DFT-PBEsol gives Ga4Al3As7 (space group #8) (Cm-ordered, unlike-pair fraction 43%) a calculated smallest direct gap of 0.991 eV.
DFT-PBE gives CoCuSn2 (space group #31) a formation energy of 0.0 eV per atom.
PET-OMat-S (machine-learned potential) predicts that ZrSi2C2Sn (space group #156) has an elastic constant C11 of 184.7 GPa, an elastic constant C12 of 89.47 GPa, an elastic constant C13 of 50.72 GPa, an elastic constant C33 of 313.3 GPa and an elastic constant C44 of -140.3 GPa.
PBE+D3 predicts that Ag2SeS (space group #166) has a density of states within about 0.2 eV of the Fermi level of 0.518 states/eV per atom and a mean Fermi velocity of 6.927 10⁵ m/s.
DFT (LDA) predicts that PbMnCl6 (space group #51) has a net magnetic moment of 0.5 μB per atom.
SevenNet-l3i5+D3(BJ) (machine-learned potential) gives rock-salt zinc oxide (uniaxial [110] strain of -1%) a volume of 10 Å³ per atom. As measured, unstrained ZnO (P63mc) has a volume of 11.90 Å³/atom (293 K, diffraction).
DFT-PBEsol predicts that Si5C (space group P3m1) has a volume of 17 Å³ per atom.
TPSS predicts that Mn2TeSe (space group #156) (spin-polarized, FM) (remark: doubtful) has a density of states within about 0.4 eV of the Fermi level of 0.313 states/eV per atom and a spin polarisation near the Fermi level of -34.72 %.
DFT-PBE predicts that NaCl-type tin monosulfide has a volume of 25 Å³ per atom. When SnS (Fm-3m) is measured, the volume is 24.39 Å³/atom (diffraction).
MACE-MPA-0 (machine-learned potential) predicts that SiZrTa2O8 (space group #115) has a lowest optical phonon at the zone centre (negative if imaginary) of -183.3 cm⁻¹.
PET-MAD-S 1.6 (machine-learned potential) gives Na6SiTe (space group #47) a volume of 37 Å³ per atom.
DFT-PBE gives Cu3TaAs2I2 (space group Cc) a mean electron effective mass of 1.29 electron masses.
WC gives NbW3Se6Te2 (space group #6) (uniaxial [010] strain of +0.8%) (remark: doubtful) a density of states within about 0.4 eV of the Fermi level of 0.277 states/eV per atom.
PET-OMat-S (machine-learned potential) predicts that AgCuAl3 (space group #10) has a lowest optical phonon at the zone centre (negative if imaginary) of 53.88 cm⁻¹.
RPBE predicts that AlIn5N6 (space group #157) (remark: doubtful: it includes the strain energy of another functional's geometry) has a formation energy of 0.0 eV per atom.
rev-vdW-DF2 gives TlInGeCl3I3 (space group R3m) (-2% biaxial strain in the (0001) plane) an energy relative to the unstrained cell of 3.438 meV/atom and a mean in-plane stress, positive in tension of -0.773 GPa.
DFT-PBEsol gives ScPb2NbO6 (space group Amm2) a static dielectric constant of 48.
PET-OMat-S (machine-learned potential) predicts that Ni6GaAl (space group #123) (under biaxial strain of +3% in the (001) plane) has an energy relative to the unstrained cell of 10.56 meV/atom and a mean in-plane stress, positive in tension of 4.615 GPa.
DFT-PBE gives Mg7Ta (space group Fm-3m) (+1% uniaxial strain along [001]) (remark: doubtful) a density of states within about 0.2 eV of the Fermi level of 0.399 states/eV per atom.
DFT-PBEsol predicts that LaNbO4 (space group I41/a) (-1.5% biaxial strain in the (001) plane) has a strain normal to the (001) plane of 1.418 %.
MACE-MPA-0 (machine-learned potential) predicts that MgZnSe2 (space group P3m1) (+0.5% uniaxial strain along [1-100]) has a volume of 26 Å³ per atom.
PBE+U gives K4MnAuO5 (space group Cmcm) a volume of 17 Å³ per atom.
rev-vdW-DF2 predicts that Ge2SbGaTe5 (space group #156) (under biaxial strain of +1% in the (0001) plane) (remark: doubtful) has a density of states within about 0.2 eV of the Fermi level of 0.248 states/eV per atom.
PET-MAD-S 1.6 (machine-learned potential) gives Ta2GaC MAX phase (space group #194) (uniaxial [0001] strain of -0.5%) an energy relative to the unstrained cell of 0.220 meV/atom and a uniaxial stress, positive in tension of -1.021 GPa.
DFT-r2SCAN predicts that Ru9Pt (space group #187) (under 1.5 GPa pressure) has a density of states within about 0.2 eV of the Fermi level of 0.839 states/eV per atom.
WC gives RuFe (space group Pm-3m) a net magnetic moment of 1.4 μB per atom.
HSEsol gives a 2D sheet of ZrSSe (remark: doubtful) an electron affinity of 5.5 eV.
SevenNet-l3i5 (machine-learned potential) predicts that CaAgGe (space group P-62m) (+1.5% biaxial strain in the (0001) plane) has a volume of 22 Å³ per atom.
DFT-r2SCAN gives 3C-silicon carbide (space group #216) (ε = +3% along [110], all other strain components zero) an energy relative to the unstrained cell of 13.89 meV/atom and a uniaxial stress, positive in tension of 14.64 GPa.
PBE+D3(BJ) gives W2Re2S3Se5 (space group #156) a formation energy of -0.4 eV per atom.
MACE-MPA-0 (machine-learned potential) predicts that MgGeSn2N4 (space group #5) (shear strain of +4.5% between the [001] and [010] directions) has an energy relative to the unstrained cell of 2.714 meV/atom and a shear stress of 1.285 GPa.
DFT-r2SCAN gives TiNbN2 (space group P2/m) a volume of 10 Å³ per atom.